{"compound": "CGd2Te", "space_group": "P63/mmc, #194", "method": "r²SCAN", "bulk modulus K [GPa]": 87}
{"compound": "Au2HgN3Ti4", "space_group": "R-3m, #166", "method": "r²SCAN", "shear modulus μ [GPa]": 54.1, "modulus of elasticity in tension [GPa]": 146}
{"compound": "Lu4N2S3", "space_group": "Pnnm, #58", "method": "HSE06", "magnetic moment [μ_B/atom]": 0.0}
{"compound": "F8HgTl2", "space_group": "Cm, #8", "method": "PBEsol", "magnetic moment [μ_B/atom]": 0.0}
{"compound": "Br6Cs2TaV", "space_group": "P-3m1, #164", "method": "r2SCAN+U", "volumetric mass density [g/cc]": 5.03, "energy relative to competing phases [meV per atom]": 163}
{"compound": "FeO6Sb2", "space_group": "P-31m, #162", "method": "r2SCAN+U", "shear modulus μ [GPa]": 43.4, "modulus of elasticity in tension [GPa]": 118}
{"compound": "CrFeLi2O4", "space_group": "C2/m, #12", "method": "r2SCAN+U", "magnetic moment [μ_B/atom]": 0.2}
{"compound": "ZrVF6", "space_group": "Imma", "method": "r2SCAN+U", "volumetric mass density [g/cc]": 2.53, "energy relative to competing phases [meV per atom]": 95}
{"compound": "CrO4Ti", "space_group": "I41md, #109", "method": "r²SCAN", "magnetic moment [μ_B/atom]": 0.3}
{"compound": "Eu2TiO4", "space_group": "I4/mmm", "method": "PBE", "volumetric mass density [g/cc]": 7.30, "energy relative to competing phases [meV per atom]": -4, "cohesive energy (E_coh) [eV/atom]": 6.16, "electronic DOS g(E_F) [per eV per atom]": 0.55}
{"compound": "H7ScV2", "space_group": "I41md, #109", "method": "r²SCAN", "magnetic moment [μ_B/atom]": 0.0}
{"compound": "Ag3NbO4", "space_group": "P2/c, #13", "method": "r²SCAN", "volumetric mass density [g/cc]": 6.58, "cohesive energy (E_coh) [eV/atom]": 4.63}
{"compound": "zincblende magnesium monosulfide", "method": "the Bethe-Salpeter equation (on r2SCAN's bands)", "Bethe-Salpeter binding energy E_b of the first singlet exciton [eV]": 0.283, "energy of the first bright exciton relative to the lowest singlet exciton [meV]": 0.000, "splitting between the lowest singlet and the first non-dark singlet [meV]": 0.000, "total oscillator strength per unit volume of the lowest-energy bright exciton [per nm³]": 4.40, "lowest bright exciton oscillator strength for optimally polarised light [per nm³]": 4.4, "singlet–triplet energy gap ΔE_ST [meV]": 35.4}
{"compound": "AgF4Li", "space_group": "C2/m, #12", "system": "gap: HSE06, wavelength: 589, thickness: 500", "method": "r²SCAN", "theoretical Kane energy E_P of the lowest direct interband transition [eV]": 0.03}
{"compound": "NiMn2Cl6", "space_group": "P-1", "method": "PBE", "volumetric mass density [g/cc]": 3.33, "energy relative to competing phases [meV per atom]": 51, "cohesive energy (E_coh) [eV/atom]": 3.27}
{"compound": "Al6Au3Fe", "space_group": "P3m1, #156", "method": "r²SCAN", "magnetic moment [μ_B/atom]": 0.0}
{"compound": "CaN3Re", "space_group": "C2/c, #15", "method": "r²SCAN", "magnetic moment [μ_B/atom]": 0.0}
{"compound": "Cs2Fe2O3Se", "space_group": "P63mc, #186", "method": "r²SCAN", "E_form [eV/atom]": -1.6}
{"compound": "K2NiPt2Se4", "space_group": "Fmmm, #69", "method": "r2SCAN+rVV10", "magnetic moment [μ_B/atom]": 0.0}
{"compound": "ordered Cs0.5Na0.5NiH3", "space_group": "P63/mmc, #194", "method": "r²SCAN", "magnetic moment [μ_B/atom]": 0.0}
{"compound": "Tl3Fe5O9", "space_group": "C2", "method": "r²SCAN", "energy gain of noncollinear order over the lowest collinear state [meV per magnetic atom]": 0.0, "energy gain of noncollinear order at fixed geometry [meV per magnetic atom]": 0.0, "E(lowest coplanar or collinear) − E(noncoplanar) [meV per magnetic atom]": 0.0, "energy gain ΔE of the lowest spin order identified, collinear or noncollinear, vs. the candidate's own order [meV per magnetic atom]": 0.0, "net magnetization per magnetic atom after relaxation of the spin directions [μ_B]": 0.00, "μ₀M (noncollinearity allowed) [T]": 0.00}
{"compound": "LaO3Tc", "space_group": "Pnma, #62", "method": "r²SCAN", "E_form [eV/atom]": -2.6}
{"compound": "CrAsO4", "space_group": "P21/c", "method": "PBE", "highest magnetic moment on any atom [μ_B]": 2.26, "magnetisation μ_0M [T]": 0.00, "energy of the lowest non-ferromagnetic order relative to the ferromagnetic state [meV per magnetic atom]": -42}
{"compound": "In2GaAlN4", "space_group": "I-4", "method": "r2SCANh", "mean atomic volume [Å3/atom]": 13}
{"compound": "Sc2O3 (scandium sesquioxide)", "space_group": "C2/c, #15", "method": "PBE", "volumetric mass density [g/cc]": 3.50, "energy relative to competing phases [meV per atom]": 124, "cohesive energy (E_coh) [eV/atom]": 6.94, "experiment": "Sc2O3 (Ia-3): cohesive energy = 7.03 eV per atom (with the zero-point motion left in, extrapolated to 0 K, from enthalpies of formation and atomisation); Sc2O3 (cubic, Ia-3): density = 3.864 g/cm³ (298 K)"}
{"compound": "BrNa3O4S", "space_group": "R3m, #160", "method": "PBE", "mean atomic volume [Å3/atom]": 18}
{"compound": "Cl4MgN2Ti2", "space_group": "C2/m, #12", "method": "r2SCAN+rVV10", "magnetic moment [μ_B/atom]": 0.0}
{"compound": "Cu2LiP2U", "space_group": "P-3m1, #164", "method": "PBE", "E_form [eV/atom]": -0.6}
{"compound": "MnPTi", "space_group": "Pnma, #62", "method": "r²SCAN", "magnetic moment [μ_B/atom]": 0.7}
{"compound": "Cs2F6RbY", "space_group": "Fm-3m, #225", "method": "r²SCAN", "volumetric mass density [g/cc]": 4.09, "energy relative to competing phases [meV per atom]": 11, "cohesive energy (E_coh) [eV/atom]": 4.72}
{"compound": "Cs6SbAs", "space_group": "R-3m", "method": "HSE06", "theoretical E_gap [eV]": 1.4}
{"compound": "AgF5K4", "space_group": "Immm, #71", "method": "HSE06", "theoretical E_g (direct) [eV]": 4.60, "volumetric mass density [g/cc]": 3.23, "energy relative to competing phases [meV per atom]": 8}